Calculated properties

## EuAl₄ (space group I4/mmm)
PBE results
lattice constant a: 4.334 Å
lattice constant c: 11.22 Å
density: 4.097 g/cm³
mean distance to the nearest neighbour: 2.743 Å
observed: a = 4.399, c = 11.174 Å (tetragonal BaAl4/ThCr2Si2 type, 300 K, powder X-ray diffraction), density 3.997 g/cm³ (X-ray density)

## Ru₂FeBi (space group Fm3̄m), at the lattice parameters of Ru₂FeSn
r2SCAN results
density of states within about 0.2 eV of the Fermi level: 0.505 states/eV per atom
mean Fermi velocity: 2.951 10⁵ m/s
spin polarisation near the Fermi level: -42.43 %
largest spin moment on one atom: 3.314 μB

## TaCr3O8 (space group Pc)
PBE+U results
volume: 10.8 Å³ per atom

## SrAl₂ZrO₆ (space group R32)
SevenNet-l3i5 (machine-learned potential) results
remark: without LO-TO splitting
highest zone-center phonon: 751 cm⁻¹

## CrAl5 (space group R-3c)
PBE results
density of states within about 0.4 eV of the Fermi level: 0.365 states/eV per atom

## Li4Ag2ZnSn (space group R3m)
MACE-MPA-0 (machine-learned potential) results
bulk modulus: 41 GPa

## ScSbTe₃, 2D form
PBE results
electron effective mass: 0.47 electron masses

## HfTaNbN₃ (space group Imm2)
PBE results
lattice constant a: 3.129 Å
lattice constant b: 4.434 Å
lattice constant c: 9.639 Å
density: 12.28 g/cm³
mean distance to the nearest neighbour: 2.196 Å
shortest distance from N to its first shell of neighbours: 2.172 Å

## SnSiC₂ (space group P3m1), P3m1 configuration, 12% heteroatomic pairs
HSE06 results
calculated band gap: 1.79 eV

## Ti₂CN (space group R3̄m)
GFN1-xTB (tight binding) results
energy relative to the P-3m1 order: -16.53 meV/atom

## IrPtGeSi (space group Pm), +1% biaxial (010) strain at constant perpendicular cell length
PET-OMat-S (machine-learned potential) results
energy relative to the unstrained cell: 3.688 meV/atom
mean in-plane stress, positive in tension: 3.668 GPa

## Al₂GaP₂As (space group P3m1)
PBEsol results
formation energy: -0.46 eV per atom

## BiSbS₃, 2D form
r2SCAN+D3(BJ) results
electron affinity: 5.13 eV

## Ge2Sb2Se5 (space group P-3m1)
HSE06 results
calculated smallest direct gap: 0.367 eV

## MoCuAl₁₀ (space group R3̄)
EAM (force field) results
bulk modulus: 77 GPa

## Cd₂BiPTe₆ (space group P31m)
RPBE results
density of states within about 0.2 eV of the Fermi level: 0.532 states/eV per atom

## GaAlO₃ (space group R32), +0.5% (0001) biaxial strain
PBEsol results
lowest optical phonon at the zone centre (negative if imaginary): 187.8 cm⁻¹
mean electronic relative permittivity: 3.795
long-wavelength refractive index (mean over directions): 1.948
birefringence (extraordinary less ordinary index): -0.031

## CaSnZr2O6 (space group P4/mmm)
MACE-MPA-0 (machine-learned potential) results
formation energy: -2.82 eV per atom

## Ba₃CdSb₂O₉ (space group P3̄m1)
HSE06 results
calculated smallest direct gap: 1.672 eV

## O3-sodium chromite
PBE+U results
remark: not the ground state
magnetic moment: 0.75 μB per atom

## holmium arsenide (space group Fm3̄m)
MACE-MPA-0 (machine-learned potential) results
volume: 24.4 Å³ per atom
observed: volume 24.02 Å³/atom (diffraction)

## TaVO5 (space group P2/m), +3% biaxial strain in the (001) plane
GLLB-SC results
remark: doubtful
electron effective mass: 1.71 electron masses

## Sn2CO6 (space group C222), at 6 GPa
HSE06@PBE results
calculated band gap: 3.39 eV

## Ba₄InNbO₈ (space group C2/m), +3% (100) biaxial strain
PBE results
volume: 17.6 Å³ per atom

## Re₃MoO₁₂ (space group P4/mmm)
vdW-DF-C09 results
formation energy: -1.97 eV per atom

## ZrWTe₄ (space group Pc)
PBE results
calculated band gap: 0.00 eV

## PtCoTe₂ (space group R3̄m)
PBE results
remark: doubtful
Drude plasma energy (along c): 2.346 eV
resistivity times mean free path, ρλ (along c): 26.02 10⁻¹⁶ Ω m²

## Pt₂GeSi (space group P2₁/m)
WC results
remark: doubtful: it includes the strain energy of another functional's geometry
formation energy: -0.60 eV per atom

## TiWO₅ (space group Pmc2₁), +2.25% [001]/[010] shear strain
PBEsol results
remark: doubtful: the cell may not be fully relaxed
calculated smallest direct gap: 0.875 eV

## Pd3Zn3Al2 (space group Pmm2)
LAK results
calculated band gap: 0.00 eV

## LiAg3Cl4 (space group P-43m), -2% biaxial strain in the (001) plane
PBE results
energy relative to the unstrained cell: 0.958 meV/atom
mean in-plane stress, positive in tension: -0.272 GPa

## In₂Ga₃AlN₆ (space group P3m1)
PBE0 results
calculated band gap: 2.23 eV